Simulation summary

At the HSE06 level, As7 B1 Ga5 In1 (R3m, rhombohedral) (uniaxial strain ε = +1.5% along [0001]) shows an atomic volume of 23 Å3/atom.

At the vdW-DF-C09 level, Ti2MoRuN2 (Imm2) shows a mean density of states in a window of roughly ±0.4 eV centred on EF of 0.617 states/eV per atom.

According to PBEsol, antifluorite dilithium polonide has an average ε∞ of 5.944, an orientationally averaged refractive index in the long-wavelength limit of 2.438 and an optical anisotropy Δn (ne − no) of 0.000.

According to HSE06, mercury cadmium sulfide (Hg4CdS5) (I-4m2, tetragonal) has a CBM effective mass of 0.07 m_e.

At the PBEsol level, GdGaAl3 intermetallic (I4mm, tetragonal) (remark: without LO-TO splitting) shows a maximum zone-center phonon frequency (no LO-TO splitting) of 372 1/cm.

At the HSE06 level, beta-trigermanium tetranitride (P63/m, hexagonal) (pressurized to 10 GPa) shows a computed minimum vertical band gap of 4.346 eV.

At the r2SCAN level, As1 Ga2 In1 Sb2 (Imm2, orthorhombic) shows a frequency of the lowest Γ-point optical mode (negative values denote imaginary frequencies) of 57.21 1/cm, an average lattice thermal conductivity at room temperature of 16.76 W/m·K and an average lattice thermal conductivity of the isotopically pure crystal at room temperature of 16.94 W/m·K.

According to r2SCAN, Ta2WSiC4 (P3m1) (-0.8% biaxial strain in the (0001) plane) has an out-of-plane strain ε⊥ for the (0001) orientation of 0.654 %.

According to MACE-MPA-0 (machine-learned potential), Br1 C1 Cl1 N2 Sr2 (Cm, monoclinic) has an incompressibility of 42 GPa.

At the HSE06 level, TaO (P4/nmm) (on the lattice of VO) (remark: without LO-TO splitting) shows a maximum zone-center phonon frequency (no LO-TO splitting) of 711 1/cm.

According to LDA, Hf2Zr3TiN6 (P-62m) has a ΔEf of -2.1 eV atom⁻¹.

At the PET-OMat-S (machine-learned potential) level, Cl1 Lu1 Mo1 O4 (P-1, triclinic) shows an atomic volume of 17 Å3/atom.

According to BEEF-vdW, C1 N3 Ta3 Ti1 (P4mm, tetragonal) has a mean density of states in a window of roughly ±0.2 eV centred on EF of 0.408 states/eV per atom.

At the OFR2 level, As1 Ga4 In1 Sb4 (R3m, rhombohedral) (remark: doubtful: it includes the strain energy of another functional's geometry) shows a ΔEf of -0.2 eV atom⁻¹.

At the LDA level, Br1 I1 In2 Se2 (Cm, monoclinic) (remark: doubtful: it relaxed to a cell whose proportions differ from the given one's by over 8%) shows an atomic volume of 31 Å3/atom.

At the HISS level, niobium chromium carbide (NbCr2C2) (R-3m, rhombohedral) (uniaxial strain ε = +0.75% along [1-100]) (remark: doubtful: the cell isn't fully relaxed) shows a mean density of states in a window of roughly ±0.2 eV centred on EF of 0.559 states/eV per atom, a strain-induced change in total energy of 1.071 meV/atom and an applied uniaxial stress (σ > 0 for tension) of 2.637 GPa.

According to PBEsol, Ag2 B1 O4 Sc1 (I-4, tetragonal) has a CBM effective mass of 0.48 m_e.

According to rev-vdW-DF2, barium lead iodide (BaPbI) (R-3m, rhombohedral) has an incompressibility of 17 GPa.

According to r2SCAN, Sc2InAl2N5 (R-3m) (at 4 GPa) has a frequency of the lowest Γ-point optical mode (negative values denote imaginary frequencies) of 106.2 1/cm, an average lattice thermal conductivity at room temperature of 12.94 W/m·K, a basal-plane (⊥ c) lattice thermal conductivity at room temperature of 15.63 W/m·K, a c-axis lattice thermal conductivity at room temperature of 7.568 W/m·K and an average lattice thermal conductivity of the isotopically pure crystal at room temperature of 12.95 W/m·K.

At the SOGGA level, barium cobalt gold nitride (Ba2CoAuN) (P4/mmm, tetragonal) (pressurized to 3 GPa) shows a mean density of states in a window of roughly ±0.2 eV centred on EF of 0.427 states/eV per atom.

When La2O2Te (I4/mmm) is measured, the volume is 22.13 Å³/atom (diffraction). According to r2SCAN, La2O2Te (P-3m1) has an atomic volume of 23 Å3/atom.

When BaZnSi (P63/mmc) is measured, a = 4.387, c = 9.683 Å (diffraction). According to PBEsol, BaZnSi (P63/mmc) has a lattice parameter a of 4.302 Å, a c of 9.676 Å, a D_calc of 4.943 g cm⁻³ and an average nearest-neighbor distance of 2.811 Å.

At the r2SCAN level, Ca2PdNiZn intermetallic (Imm2, orthorhombic) shows a mean density of states in a window of roughly ±0.2 eV centred on EF of 0.451 states/eV per atom.

According to LDA, Ca2 O1 Po1 (P4/nmm, tetragonal) has a C13 of 20.32 GPa, a C33 of 114.3 GPa, a C44 of 17.80 GPa and an isotropic Poisson ratio (VRH) of 0.302.

At the HSE06 level, As1 Mn1 O1 Sc1 (P4/nmm, tetragonal) shows a frequency of the lowest Γ-point optical mode (negative values denote imaginary frequencies) of 19.37 1/cm.

According to r2SCAN, L12 FePt3 (Pm-3m) (+1.6% biaxial strain in the (001) plane) (remark: not the ground state; without LO-TO splitting) has a maximum zone-center phonon frequency (no LO-TO splitting) of 186 1/cm.

According to LDA, Ti2MoNi intermetallic (Cmmm, orthorhombic) has a mean density of states in a window of roughly ±0.4 eV centred on EF of 0.899 states/eV per atom.

At the HSE06 level, gallium aluminum phosphide (Ga3Al4P7) (R3m, rhombohedral) shows a computed energy band gap of 2.2 eV.

According to r2SCAN, Y2ZnSi2 (Immm) has a D_calc of 4.909 g cm⁻³, an average nearest-neighbor distance of 2.678 Å, a lattice parameter a of 4.072 Å, a b-axis lattice constant of 5.664 Å and a c of 8.781 Å.

Measurements on PbTe (Fm-3m) find a volume of 33.90 Å³/atom (diffraction). According to LDA, rock-salt lead monotelluride has an atomic volume of 33 Å3/atom.

At the PBEsol level, InAl4PAs4 (R3m) shows a ΔEf of -0.4 eV atom⁻¹.

At the PBEsol level, DyRu2P2 (I4/mmm) shows an atomic volume of 15 Å3/atom.